| Crystal | Space group | Case | Functional | Remark | Result | measured |
|---|---|---|---|---|---|---|
| C14H14Cl2HgN2O | P-1, No. 2 | at 3 GPa | DD-r2SCANH | - | computed lowest direct bandgap 4.034 eV | - |
| LiBaSeF | P4/nmm, No. 129 | - | r2SCAN-L | - | computed lowest direct bandgap 3.511 eV | - |
| Ca4SbBr5 | C2/m, No. 12 | +3% uniaxial strain along [010], other dimensions held | HSE | - | computed lowest direct bandgap 2.438 eV; E_strain 4.248 meV atom⁻¹; uniaxial stress (tension positive) 1.284 GPa | - |
| 4H-SiC | - | +3% shear strain between [1-100] and [11-20] | HSE | - | computed lowest direct bandgap 4.281 eV; harmonic mean of the directional hole effective masses 0.649 m₀; E_strain 5.999 meV atom⁻¹; shear stress 6.240 GPa | unstrained SiC (4H, P63mc): hole mass 1 m_e (density-of-states); unstrained SiC (cubic, F-43m): smallest direct gap 6.0 eV (300 K) |
| CaSbS3 | R-3, No. 148 | - | DFT-LDA | - | computed lowest direct bandgap 1.602 eV | - |
| C12H14Ru | P212121 | at 3 GPa | HISS | - | computed lowest direct bandgap 4.345 eV | - |
| Al3GaP4 | Pmm2, No. 25 | +0.75% biaxial strain in the (100) plane | DD-RSH-CAM | - | computed lowest direct bandgap 2.319 eV | - |
| Bi4Sb2Se3 | P-3m1, No. 164 | - | HSE12 | - | computed lowest direct bandgap 0.995 eV | - |
| Zn4MgSTe4 | I-4m2, No. 119 | +4.5% uniaxial strain along [110], other dimensions held | HSE | - | computed lowest direct bandgap 2.015 eV; E_strain 11.19 meV atom⁻¹; uniaxial stress (tension positive) 2.945 GPa | - |
| ZnCdSSe | P63mc, No. 186 | - | PBE0 | - | computed lowest direct bandgap 2.857 eV | Cd0.5Zn0.5S0.5Se0.5 (wurtzite, P63mc): band gap 2.43 eV (film, 300 K, optical transmission) |
| B8P6SbAs | Amm2, No. 38 | - | evGW0@PBEsol | - | computed lowest direct bandgap 1.689 eV | - |
| Cu2SrO2 | I41/amd, No. 141 | - | DD-RSH-CAM | - | computed lowest direct bandgap 4.133 eV | band gap 3.3 eV |
| In2Ti6O | Fm-3m, No. 225 | - | optB88-vdW | doubtful: the gap is so narrow that the bands may be crossed or inverted | computed lowest direct bandgap 0.164 eV | - |
| CF5NS2 | P-1 | at 6 GPa | HSE06+D3 | - | computed lowest direct bandgap 4.486 eV | - |
| Y4Hf3Si3O18 | Cm | on the lattice of Y4Hf3Ti3O18 | r2SCAN0 | - | computed lowest direct bandgap 6.311 eV | - |
| C14H16Cl2N2O6 | P-1, No. 2 | - | HSE06+D3 | doubtful: it relaxed to a cell whose proportions differ from the given one's by over 8% | computed lowest direct bandgap 2.496 eV | - |
| CdP2 | Pna21 | +2% biaxial strain in the (100) plane | HSE | - | computed lowest direct bandgap 2.167 eV; harmonic mean of the directional hole effective masses 0.556 m₀; E_strain 5.145 meV atom⁻¹; mean in-plane stress (negative in compression) 1.929 GPa | unstrained CdP2 (P43212): band gap 2.06 eV (single crystal, 300 K) |
| In2B2Al3As7 | R3m | -3% biaxial strain in the (0001) plane, other dimensions held | HSE | - | computed lowest direct bandgap 0.224 eV | - |
| Zn2Cd2SeTe3 | P3m1, No. 156 | - | PBE0-1/3 | - | computed lowest direct bandgap 2.137 eV | - |
| Pb3SnS2Se2 | Pmm2 | +1% uniaxial strain along [100] | mBJ | - | computed lowest direct bandgap 0.582 eV | - |
| Al2Au2SeS3 | C2, No. 5 | - | HSEsol | - | computed lowest direct bandgap 2.546 eV | - |
| ZnCd4Se5 | I-4, No. 82 | - | SCAN0 | - | computed lowest direct bandgap 2.411 eV | - |
| InCs2F5 | P4/mmm, No. 123 | +0.75% biaxial strain in the (001) plane | RS-DDH | - | computed lowest direct bandgap 9.839 eV | - |
| LiRbSiF6 | P312, No. 149 | - | r2SCANh | - | computed lowest direct bandgap 9.069 eV | - |